{"compound": "hcp Cd", "space_group": "P63/mmc", "system": "at 2 GPa", "method": "DFT-PBEsol", "change in cell volume [%]": -3.115}
{"compound": "ordered KAgSe0.5Te0.5", "space_group": "P4mm", "system": "+2.4% uniaxial strain along [001], other dimensions held", "method": "HSE06@PBE", "computed min. direct gap [eV]": 1.350}
{"compound": "Ag2CuO3", "space_group": "C2/c", "system": "+1.5% uniaxial strain along [100]", "method": "DFT (LDA)", "electronic density of states near the Fermi level (within about 0.4 eV) [states/eV per atom]": 0.497}
{"compound": "K4ZnP2", "space_group": "R-3m", "system": "+0.5% biaxial strain in the (0001) plane", "method": "SevenNet-l3i5 (machine-learned potential)", "E_strained − E_unstrained [meV atom⁻¹]": 0.225, "mean biaxial stress (tension positive) [GPa]": 0.201}
{"compound": "Na3AgS2", "space_group": "Ibam", "system": "+1% biaxial strain in the (001) plane", "method": "DFT-r2SCAN", "electron band mass [m0]": 0.40}
{"compound": "InBAsSb", "space_group": "R3m", "method": "PET-OMat-S (machine-learned potential)", "cell volume per atom [A^3/atom]": 22}
{"compound": "rhombohedral Ba2BiTaO6", "system": "-1% biaxial strain in the (0001) plane", "method": "HSE06@PBE", "computed bandgap [eV]": 3.8, "experiment": "Ba2BiTaO6 (R-3): band gap = 3.2 eV (film, 40 nm, optical absorption)"}
{"compound": "SnGe2S3", "space_group": "Immm", "method": "PET-OMat-S (machine-learned potential)", "cell volume per atom [A^3/atom]": 22}
{"compound": "Ag6Cl5I", "space_group": "Cmmm", "method": "HSE03", "computed min. direct gap [eV]": 3.663}
{"compound": "manganese chromite", "space_group": "I41md", "method": "WC", "computed min. direct gap [eV]": 1.264, "experiment": "MnCr2O4 (Fd-3m): band gap = 2.5 eV (single crystal, 10 K, optical conductivity onset from reflectivity)"}
{"compound": "HfTiO4", "space_group": "P4/nbm", "system": "started as Pban", "method": "GW (G₀W₀@PBE)", "computed bandgap [eV]": 4.8, "experiment": "HfTiO4 (orthorhombic, Pbcn): optical gap = 3.42 eV (nanostructure, nanocrystalline sputtered film, allowed indirect transition, optical transmission)"}
{"compound": "Mg2SnSe3", "space_group": "P-3m1", "method": "DFT-r2SCAN", "computed bandgap [eV]": 1.0}
{"compound": "RbNaO", "space_group": "P4/nmm", "method": "DFT-PBE", "cell volume per atom [A^3/atom]": 24}
{"compound": "Al2YN3", "space_group": "Immm", "method": "DFT-PBE", "density ρ [g cm⁻³]": 4.735, "average nearest-neighbour interatomic distance [Å]": 2.080, "cell parameter a [Å]": 3.045, "b lattice parameter [Å]": 4.621, "c lattice constant [Å]": 9.215, "mean distance between the aluminum site and the 6 closest atoms [Å]": 2.166}
{"compound": "ScGaAl2O6", "space_group": "R3", "method": "DFT-r2SCAN", "formation energy from the elements [eV/atom]": -3.1}
{"compound": "ordered Ta0.5Nb0.5P", "space_group": "Pmm2", "system": "-1% uniaxial strain along [010]", "method": "DFT-PBEsol", "remark": "doubtful", "electronic density of states near the Fermi level (within about 0.2 eV) [states/eV per atom]": 0.103}
{"compound": "TiMo", "space_group": "Pm-3m", "method": "DFT-PBEsol", "density of states at the Fermi energy [states/eV per atom]": 1.808, "Fermi velocity averaged over the Fermi surface [10⁵ m/s]": 4.276, "energy relative to the Cmmm phase [meV atom⁻¹]": 42.24}
{"compound": "HfZrN2", "space_group": "Fdd2", "method": "PBE+rVV10L", "remark": "doubtful: it includes the strain energy of another functional's geometry", "total energy with respect to the P-6m2-ordered phase [meV atom⁻¹]": 0.536}
{"compound": "YLuSe2F2", "space_group": "R-3m", "system": "+0.8% biaxial strain in the (0001) plane", "method": "DFT-PBEsol", "electron band mass [m0]": 0.52}
{"compound": "Zr2TiGeO8", "space_group": "Cm", "system": "at 20 GPa", "method": "DFT-r2SCAN", "remark": "doubtful", "electron band mass [m0]": 1.84}
{"compound": "lutetium monosulfide", "space_group": "P63/mmc", "method": "revPBE", "remark": "doubtful: it includes the strain energy of another functional's geometry", "E − E_rocksalt [meV atom⁻¹]": 77.46}
{"compound": "ordered Ge0.2Si0.8C", "space_group": "P3m1", "system": "+1% biaxial strain in the (0001) plane, other dimensions held", "method": "HSE06@PBE", "computed bandgap [eV]": 2.3}
{"compound": "HfNbCN", "space_group": "R3m", "method": "SevenNet-l3i5 (machine-learned potential)", "cell volume per atom [A^3/atom]": 12}
{"compound": "ordered Cd0.25Zn0.75S", "space_group": "R3m", "method": "DFT-PBE", "electron band mass [m0]": 0.15}
{"compound": "SnCdO2", "space_group": "P4mm", "system": "at 1.5 GPa", "method": "PBE+D3(BJ)", "directionally averaged hole effective mass (harmonic mean) [m0]": 0.689}
{"compound": "cobalt", "space_group": "Im-3m", "method": "DFT-r2SCAN", "remark": "doubtful: the cell is unstable against strain in DFT", "isotropic shear modulus μ (Hill approximation) [GPa]": 107.0, "modulus of elasticity (Hill average) [GPa]": 274.8, "elastic stiffness coefficient c11 [GPa]": 288.2, "elastic stiffness coefficient c12 [GPa]": 174.6, "elastic stiffness coefficient c44 [GPa]": 163.2, "experiment": "Co (P63/mmc): shear modulus = 75 GPa; Co (hcp, P63/mmc): Young's modulus = 200 GPa"}
{"compound": "ordered W0.5Mo0.5S0.5TeSe0.5", "space_group": "Pmn21", "system": "+1.2% biaxial strain in the (010) plane", "method": "PBE+D3(BJ)", "cell volume per atom [A^3/atom]": 22}
{"compound": "WMoTe4", "space_group": "P21/m", "system": "+0.75% shear strain between [100] and [010]", "method": "PBE+D3(BJ)", "electronic density of states near the Fermi level (within about 0.4 eV) [states/eV per atom]": 0.333, "E_strained − E_unstrained [meV atom⁻¹]": 0.227, "shear stress τ [GPa]": 0.401}
{"compound": "SnGeS2", "system": "sheet, +0.75% uniaxial strain in its plane, at right angles to a shortest lattice vector", "method": "rev-vdW-DF2", "E_strained − E_unstrained [meV atom⁻¹]": 0.038, "2D uniaxial stress σ (positive in tension) [N/m]": 0.147}
{"compound": "ordered Ge0.75Si0.25", "space_group": "P-4m2", "method": "HSE06@PBE", "computed min. direct gap [eV]": 1.108}
{"compound": "BC8 tin", "method": "PET-OMat-S (machine-learned potential)", "cell volume per atom [A^3/atom]": 33, "experiment": "Sn (I41/amd): volume = 27.06 Å³/atom (298 K, diffraction)"}
{"compound": "TiMnPb2Si2", "space_group": "C2/m", "method": "SCAN", "magnetization M [μB/atom]": 0.6}